First-principles data

[HISS] Sc2Co3Ga (P63/mmc), (10-10) surface, 4.3 Å film: net magnetic moment μ = 0.7 μB per atom
[r2SCAN] monoclinic In₂MnSe₆Zr₂ (C2/m, no. 12), (110) face, 10.9 Å film: net magnetic moment μ = 0.5 μB per atom
[r2SCAN] tetragonal MnRu₃V₂ (P4/mmm, no. 123), (101) face, 5.7 Å film (remark: not the ground state): net magnetic moment μ = 1.0 μB per atom
[WC] rhombohedral CoNi₂Pd (R3m, no. 160), (112̄0) face, 7.7 Å film: net magnetic moment μ = 0.9 μB per atom
[r2SCAN] cubic DyInPd₂ (Fm3̄m, no. 225): net magnetic moment μ = 1.2 μB per atom
[r2SCAN] cubic MnNi₆Sn (Fm3̄m, no. 225): net magnetic moment μ = 0.8 μB per atom
[PBEsol] hexagonal AlPtU (P6̄2m, no. 189), (101̄0) face, 11.9 Å film: net magnetic moment μ = 0.7 μB per atom
[HSE06] tetragonal CoCu₈ (I4/mmm, no. 139), (001) face, 7.1 Å film: net magnetic moment μ = 0.2 μB per atom
[PBEsol+SOC] tetragonal PSU (P4/nmm, no. 129) (remark: doubtful): net magnetic moment μ = 0.3 μB per atom; vs observed: saturation moment per atom 0.3433 μB (single crystal, 20 K, vibrating-sample magnetometry)
[PBEsol] OTi₃Zn₂, (001) film, about 8 Å thick (on the ordered crystal's own axes), with Hf for the outermost Ti: net magnetic moment μ = 0.0 μB per atom
[rMS-RPBEl] orthorhombic CoSi (cobalt monosilicide) (Pnma, no. 62), (100) face, 5.3 Å film: net magnetic moment μ = 0.5 μB per atom
[PBEsol] Nb2Co3Zn2 (R-3m), (10-11) surface, 10.7 Å film: net magnetic moment μ = 0.0 μB per atom
[PBEsol] tetragonal CoSi₂WZr (I4̄m2, no. 119), (100) face, 7.5 Å film: net magnetic moment μ = 0.1 μB per atom
[HSE06] AuCu8, (101) film, about 10 Å thick ({311} on the underlying cubic axes), with Mn for the outermost Cu: net magnetic moment μ = 1.0 μB per atom
[WC] tetragonal CoPt₃ (I4/mmm, no. 139), (100) face, 5.7 Å film: net magnetic moment μ = 0.7 μB per atom
[r2SCAN] orthorhombic CoFe₂Sn₃ (Cmmm, no. 65): net magnetic moment μ = 1.1 μB per atom
[HSE06] trigonal CoIr₂Sc₃ (P3̄m1, no. 164), (101̄0) face, 3.9 Å film: net magnetic moment μ = 0.2 μB per atom
[r2SCAN] orthorhombic ordered EuSe₁.₅S₀.₅ (Imm2, no. 44): net magnetic moment μ = 2.0 μB per atom
[r2SCAN] hexagonal Co₂Ge₂Ni (P6̄m2, no. 187), (112̄0) face, 3.9 Å film (remark: not the ground state): net magnetic moment μ = 0.7 μB per atom
[PBEsol+SOC] orthorhombic GdPd₂Si₂ (Fmmm, no. 69): net magnetic moment μ = 1.4 μB per atom
[PBEsol+SOC] cubic Cs₂UBr₆ (cesium hexabromouranate(IV)) (Fm3̄m, no. 225), (111) face, 19.1 Å film (remark: doubtful: differences from other cells or methods may come from unequal k-meshes, smearings or other settings): net magnetic moment μ = 0.2 μB per atom
[HISS] IrPt, (001) film, about 8 Å thick, with Co for the outermost Ir: net magnetic moment μ = 1.0 μB per atom
[r2SCAN] BaMn2PAs (I4mm), (100) surface, 7.6 Å film: net magnetic moment μ = 1.1 μB per atom
[PBEsol] tetragonal Fe₄S₄V (I4/m, no. 87): net magnetic moment μ = 0.4 μB per atom
[AM05] tetragonal Co₂CuPt₃ (P4/mmm, no. 123), (101) face, 7.8 Å film: net magnetic moment μ = 0.8 μB per atom
[SOGGA11] rhombohedral CoNiPd₂ (R3m, no. 160): net magnetic moment μ = 0.8 μB per atom
[PBEsol] orthorhombic AuRbSe₃U (Cmcm, no. 63): net magnetic moment μ = 0.3 μB per atom
[r2SCAN] monoclinic CoCr₃NbTa (P2/m, no. 10): net magnetic moment μ = 0.6 μB per atom
[r2SCAN] Ru2Co3Ni2 (Cm), (010) surface, 8.9 Å film: net magnetic moment μ = 1.5 μB per atom
[LDA] L10 FeNi (P4/mmm): net magnetic moment μ = 1.6 μB per atom; vs observed: Fe0.5Ni0.5 (alloy, Fm-3m): saturation moment per atom 1.56 μB (single crystal, 300 K, disordered, volume magnetization)
[r2SCAN] monoclinic S₄VZr (Pc, no. 7): net magnetic moment μ = 0.2 μB per atom
[vdW-DF-cx] CaMnIrO4 (P2/m): net magnetic moment μ = 0.6 μB per atom